Calculated properties

Crystal; Space group; Case; Theory; Remark; Result; observed
BaMg₄Ga₂Si; P4/mmm, no. 123; -; r²SCAN; -; electronic density of states near the Fermi level (within about 0.2 eV) 0.328 states/eV per atom; -
Sc2InAlN4; R-3m; -0.75% biaxial strain in the (0001) plane; r²SCAN; -; mean atomic volume 10.8 Å^3/atom; -
BeZnCdS₂Se; P2₁, no. 4; -; HSE06; -; CBM effective mass 0.22 m_0; -
LiZnP; F-43m; -; PBEsol; without LO-TO splitting; highest phonon wavenumber at q = 0 (without LO–TO splitting) 379 cm^-1; highest zone-centre phonon 363 cm⁻¹ (Raman scattering)
C3Si5; R3m; -; HSE06; -; formation energy 0.06 eV atom⁻¹; -
Ba₂Er₂O₅; C2/m, no. 12; (010) in-plane biaxial strain of +0.75%; r²SCANh; -; net magnetic moment μ 0.67 Bohr magnetons per atom; -
MgLaCu₂; Fm-3m, no. 225; (111) in-plane biaxial strain of +1.2%; HSE06; -; "electronic density of states near the Fermi level (within about 0.2 eV) 0.707 states/eV per atom; ⟨v_F⟩ 4.686 10⁵ m/s; avg. in-plane stress (+ = tension) 0.241 GPa"; -
AuAgIn4; P4/mmm; -; HSE06; -; mean atomic volume 24.2 Å^3/atom; -
Ca₄SiGe; R-3m, no. 166; -; PET-OMAD-S (machine-learned potential); -; formation energy -0.54 eV atom⁻¹; -
IrPdSi₂; Pmn2₁, no. 31; -; SCAN; doubtful: it includes the strain energy of another functional's geometry; formation energy -0.71 eV atom⁻¹; -
Ra₂SrSeS₂; C2/c, no. 15; -; PBEsol; -; K_0 43 GPa; -
Pb₃CGe₂; I-4m2, no. 119; -; r²SCAN; without LO-TO splitting; highest phonon wavenumber at q = 0 (without LO–TO splitting) 402 cm^-1; -